crystal; space group; system; experiment; method; remark; result
L12 PtNi3; #221; -; -; DFT (PBE); -; "density of states within about 0.2 eV of the Fermi energy 1.576 states/eV per atom; spin polarization around the Fermi energy -70.34 %; maximum local spin moment 0.726 μB"
LaRhGe3; #107; -; -; DFT (PBEsol); -; E_f -0.82 eV atom⁻¹
HfMoN2; #164; -1.5% biaxial strain in the (0001) plane; -; DFT (PBEsol); -; "density of states within about 0.2 eV of the Fermi energy 0.249 states/eV per atom; average Fermi velocity 3.962 10⁵ m/s"
Co3PtSi4; R3; -; -; r2SCAN+rVV10; -; density of states within about 0.2 eV of the Fermi energy 0.410 states/eV per atom
ordered W0.75Mo0.25O3; #107; at 4 GPa; -; r2SCAN meta-GGA; doubtful; electron band mass 0.26 m_e
B2 MgAu; #221; -; -; r2SCAN meta-GGA; without LO-TO splitting; highest optical phonon frequency at Γ 200 cm^-1
strontium titanate; #99; at 5 GPa; SrTiO3 (cubic perovskite) at ambient pressure: smallest direct gap 3.75 eV (298 K, Gamma-Gamma); GW (G₀W₀@LDA); -; calculated E_g (direct) 3.821 eV
SbFeO3; #161; +0.5% biaxial strain in the (0001) plane; -; DFT (PBEsol); -; perpendicular strain ε_⊥ along the (0001) normal -0.131 %
beta-silicon nitride; -; -; Si3N4 (cubic spinel, Fd-3m): band gap 4.8 eV (powder, soft X-ray absorption and emission spectroscopy); HSE06+D3(BJ); -; calculated E_g (direct) 5.913 eV
CdHgZnSe3; #44; -0.75% uniaxial strain along [100]; -; DFT (PBEsol); -; "strain energy 0.261 meV/atom; uniaxial stress (tension positive) -0.388 GPa"
ScNbP2Cl2; Pm; on the lattice of ScNbP2Br2; -; HSE06 hybrid DFT; -; calculated E_g (direct) 1.589 eV
HfO2; C2/m; +1.6% biaxial strain in the (100) plane; unstrained HfO2 (P21/c): volume 11.53 Å³/atom (diffraction); DFT (PBE); -; volume 14.9 Å^3/atom
lutetium nickel borocarbide; #139; +1.5% biaxial strain in the (001) plane; -; CHGNet 0.3.0 (machine-learned potential); -; "strain energy 2.539 meV/atom; mean in-plane stress (negative in compression) 2.516 GPa"
dicalcium ruthenate; #64; +2% biaxial strain in the (001) plane; -; PET-OMat-S (machine-learned potential); -; "strain energy 5.849 meV/atom; mean in-plane stress (negative in compression) 3.618 GPa"
Zr2SnMoSe8; #10; -; -; rVV10; -; ⟨d⟩ from the Se site to its 3 NNs 2.712 angstrom
ordered SnS0.5Te0.5; #166; on the lattice of Pb2STe; -; DFT (PBEsol); -; "average nearest-neighbour interatomic distance 3.032 angstrom; ⟨d⟩ from the Sn site to its 6 NNs 3.087 angstrom"